crystal  space group  case  method  remark  result  expt.
gallium phosphide (GaP)  -  -1% [110] uniaxial strain  PET-OMat-S (machine-learned potential)  without LO-TO splitting  ω_max(Γ) 349 cm⁻¹  unstrained GaP (F-43m): highest zone-centre phonon = 364.8 cm⁻¹ (far-infrared ellipsometry)
Mg4SSe2Te  Pm  -  PET-OMat-S+D3(BJ) (machine-learned potential)  -  atomic volume 26.4 Å³/atom  -